Calculated properties

rock salt silicon carbide in Fm3̄m, cubic was studied in PET-OMAD-S (machine-learned potential), where its atomic volume equals 8 Å3/atom. When SiC (24-layer polytype, R3m) is measured, the volume is 10.37 Å³/atom (diffraction).
half-Heusler ScPdSb in F-43m was studied in PET-OMat-S (machine-learned potential), where its atomic volume equals 22 Å3/atom.
InBPSb in P3m1, trigonal was studied in DFT (PBEsol), where its incompressibility equals 77 GPa.
NaCl-type lanthanum monotelluride was studied in DFT (PBE), where its atomic volume equals 34 Å3/atom. Experiment gives it a volume of 33.32 Å³/atom (diffraction).
ScPt₂ in Fd3̄m, cubic was studied in DFT (PBEsol), where its electronic DOS in a window of about ±0.2 eV centered on the Fermi energy equals 0.824 states/eV per atom, its Hill shear modulus equals 93.04 GPa, its E_VRH equals 242.0 GPa, its elastic tensor component C11 equals 292.2 GPa, its elastic tensor component C12 equals 157.2 GPa and its elastic tensor component C44 equals 115.3 GPa.
KMgAs in P4/nmm was studied in DFT (PBEsol), where its calculated minimum direct energy gap equals 1.244 eV.
Within DFT (PBEsol), Cu3Au-type HfRh₃ is found to have an incompressibility of 249 GPa.
Within PBEsol on HSE06 bands+SOC, hexagonal indium nitride (+2.4% biaxial strain in the (0001) plane) is found to have a directionally averaged electron mobility at 300 K of 5149 cm²/(V s), an average electron mobility μ_e parallel to the strain plane at 300 K of 5626 cm²/(V s), an electron mobility μ_e normal to the strain plane at 300 K of 4196 cm²/(V s), a directionally averaged hole mobility at 300 K of 78.99 cm²/(V s) and a hole mobility μ_h normal to the plane of strain at 300 K of 138.7 cm²/(V s). Experiment gives unstrained InN (P63mc) an electron mobility of 3300 cm²/(V s). Experiment gives unstrained InN (wurtzite, P63mc) a hole mobility of 30 cm²/(V s) (300 K).
Ni3Si in Pm-3m was studied in DFT-LDA, where its average band velocity magnitude at E_F equals 1.550 10⁵ m/s.
calcium chloride (CaCl₂) in Fm3̄m, cubic was studied in GW (G₀W₀@LDA), where its calculated minimum direct energy gap equals 7.731 eV. When CaCl2 (Pnnm) is measured, the band gap is 10.5 eV (single crystal, XPS and quantum yield).
Within PBEsol on HSE06 bands+SOC, CuAu-ordered GaAlN₂ (+2.4% biaxial strain in the (001) plane) (remark: doubtful) is found to have a directionally averaged electron mobility at 300 K of 1057 cm²/(V s), an average electron mobility μ_e parallel to the strain plane at 300 K of 1152 cm²/(V s) and an electron mobility μ_e normal to the strain plane at 300 K of 868.5 cm²/(V s). Experiment gives Al0.5Ga0.5N (alloy, P63mc) an electron mobility of 33.6 cm²/(V s) (film, doped, 1.4e+18 carriers per cm³, 295 K, Hall mobility, van der Pauw Hall effect).
CuAl3 in Pm-3m was studied in PET-OMAD-S (machine-learned potential), where its incompressibility equals 85 GPa.
ScAlNAs in P3m1, trigonal was studied in DFT (PBEsol) (remark: without LO-TO splitting), where its maximum zone-center phonon frequency (no LO-TO splitting) equals 646 cm⁻¹.
Within DFT (PBEsol), TaMo₂ in I4/mmm, tetragonal is found to have a speed of sound (shear waves, polycrystal) of 3.008 km/s and a Debye temperature from elastic constants of 397.1 K.
Ti₂Pt₂GeSi in P4̄m2, tetragonal was studied in PET-OMAD-S (machine-learned potential) (remark: doubtful), where its directionally averaged lattice thermal conductivity κ_L at 300 K equals 23.18 W/(m·K), its lattice thermal conductivity κ_⊥ (normal to c) at 300 K equals 23.54 W/(m·K), its c-axis phonon thermal conductivity κ_ph at T = 300 K equals 22.45 W/(m·K) and its average lattice thermal conductivity of the isotopically pure crystal at 300 K equals 23.85 W/(m·K).
La₂AsP in P4/mmm, tetragonal was studied in PET-OMAD-S (machine-learned potential), where its incompressibility equals 76 GPa.
Ga₂AlN₃ in I4̄m2, tetragonal was studied in optB88-vdW, where its reciprocal of the direction-averaged inverse hole effective mass equals 0.460 m0.
zinc blende aluminum phosphide in F4̄3m, cubic (at 3 GPa) was studied in DFT (PBEsol), where its atomic volume equals 20 Å3/atom.
Within PBE+rVV10L, WC-type niobium nitride is found to have an atomic volume of 11 Å3/atom. Experiment gives it a volume of 10.44 Å³/atom (diffraction).
halite (sodium chloride) (at 4 GPa) was studied in DFT (PBEsol), where its incompressibility equals 44 GPa. In the lab, NaCl (rock salt, Fm-3m) at ambient pressure shows a bulk modulus of 24 GPa.
Cs₂HF in P4/mmm, tetragonal was studied in HSE06@PBE, where its calculated VBM–CBM gap equals 3.4 eV.
Within PET-OMAD-S (machine-learned potential), MgZn2-type ScOs₂ is found to have an elastic tensor component C44 of 59.16 GPa, a Hill-averaged Poisson ratio of 0.372, an aggregate compressional wave velocity V_P of 4.752 km/s, a speed of sound (shear waves, polycrystal) of 2.146 km/s and a Debye temperature from elastic constants of 284.4 K. When ScOs2 (P63/mmc) is measured, the Debye temperature is 319 K (hexagonal Laves C14, MgZn2-type, calorimetric, low-temperature heat capacity).
Within r2SCAN meta-GGA, ZrTiC in R3m is found to have a basal-plane resistivity due to electron-phonon scattering at 300 K of 24.12 micro-ohm cm, a c-axis resistivity due to electron-phonon scattering at 300 K of 48.75 micro-ohm cm, an electron-phonon coupling constant λ of 0.391 and an electronic mean free path at T = 300 K of 5.349 nm.
Within DFT (PBEsol), C15 ScAl₂ is found to have an atomic volume of 18 Å3/atom.
Within rigid-ion Morse (force field), beta-cristobalite silica in I4̄2d, tetragonal (remark: doubtful) is found to have an energy difference ΔE vs. the rutile-type polymorph of -184.9 meV/atom.
Within PET-OMAD-S (machine-learned potential), zinc-blende GaAs in F-43m (at 4 GPa) is found to have an aggregate compressional wave velocity V_P of 4.908 km/s, a speed of sound (shear waves, polycrystal) of 2.629 km/s and a Debye temperature from elastic constants of 314.3 K. When GaAs (F-43m) at ambient pressure is measured, the longitudinal speed of sound is 5.24 km/s, the transverse speed of sound is 3.35 km/s (single crystal, 300 K, piezoelectrically active shear mode) and the Debye temperature is 362 K (273.2 K, calorimetric).
rock-salt PbTe in Fm-3m (+1.5% biaxial strain in the (001) plane) was studied in DFT (PBE), where its atomic volume equals 36 Å3/atom. As measured, unstrained PbTe (Fm-3m) has a volume of 33.90 Å³/atom (diffraction).
Within DFT (PBEsol), Ga2AlSb3 in P3m1 is found to have an atomic volume of 29 Å3/atom.
LaSe in Fm-3m (on the lattice of LaSb) was studied in MACE-MPA-0 (machine-learned potential), where its incompressibility equals 25 GPa.
HfSiSe₄ in I4₁/amd, tetragonal was studied in r2SCAN meta-GGA, where its density ρ equals 5.913 g/cm3, its average nearest-neighbour interatomic distance equals 2.347 angstrom, its length of lattice vector a equals 8.654 angstrom, its cell length c equals 7.836 angstrom and its Se-site bond distance averaged over the first neighbor shell equals 2.264 angstrom.
Within DFT (PBEsol), shandite-type Ni₃Sn₂S₂ in R3̄m, rhombohedral (at 2.5 GPa) is found to have a calculated VBM–CBM gap of 0.0 eV. In experiments on Ni3Sn2S2 (R-3m) at ambient pressure, the band gap is 0 eV (metallic, no gap).
Within r2SCAN meta-GGA, IrRu5 in P-6m2 is found to have an electronic DOS in a window of about ±0.2 eV centered on the Fermi energy of 0.799 states/eV per atom, a Drude ħω_p (rms average over x, y and z) of 8.263 eV, an in-plane Drude plasma frequency of 8.361 eV, a Drude plasma frequency for light polarized along c of 8.063 eV, an orientationally averaged ρλ figure of merit of 5.054 10⁻¹⁶ Ω m² and a ρλ figure of merit for basal-plane transport of 5.080 10⁻¹⁶ Ω m².